1. ordered Mg0.25Cd0.75S [No. 160], -3% (10-10) biaxial strain: mBEEF computed smallest direct gap 2.169 eV
2. Pb2CsFrF6 [No. 225], -1.6% (111) biaxial strain: hybrid DFT (HSE06) computed smallest direct gap 3.814 eV, energy relative to the unstrained cell 1.895 meV/atom, mean in-plane stress, positive in tension -0.814 GPa
3. AlIn2N3 [No. 156], -1% uniaxial strain parallel to [0001]: revM11 computed smallest direct gap 6.848 eV
4. β-cristobalite SiO2 [No. 122], +1.5% (110) biaxial strain: evGW@r²SCAN computed smallest direct gap 10.02 eV; vs lab value: unstrained SiO2 (P42/mnm): optical gap = 8.75 eV (single crystal, 290 K, optical absorption threshold)
5. PtHfS4 [No. 164], in the HfZrS4 lattice: HSE06+D3(BJ) computed smallest direct gap 2.261 eV
6. SnMgSiO5 [No. 9]: DFT (PBEsol) computed smallest direct gap 3.145 eV
7. Ga2CO [I-42d], on the lattice of Al2CO: DFT (PBEsol) computed smallest direct gap 1.974 eV
8. ZnMg3CdS2Te3 [No. 8], -1.6% (001) biaxial strain: hybrid DFT (HSE06) computed smallest direct gap 2.186 eV
9. Mg2BN2I [C2/c]: B3LYP computed smallest direct gap 5.008 eV, shear modulus (Hill average) 36.82 GPa, Young's modulus (Hill average) 93.46 GPa, Poisson's ratio (Hill average) 0.269, longitudinal speed of sound in a polycrystal 5.761 km/s, transverse speed of sound in a polycrystal 3.238 km/s
10. RhAsSe [No. 198], -0.75% (111) biaxial strain: hybrid DFT (HSE06) computed smallest direct gap 1.955 eV
11. In3AlP3Sb [No. 6], +2.4% uniaxial strain parallel to [100]: hybrid DFT (HSE06) computed smallest direct gap 0.779 eV, energy relative to the unstrained cell 3.020 meV/atom, uniaxial stress, positive in tension 1.578 GPa
12. WSnCu6Se4S4 [No. 44], +0.8% (010) biaxial strain: DFT (r2SCAN) computed smallest direct gap 0.485 eV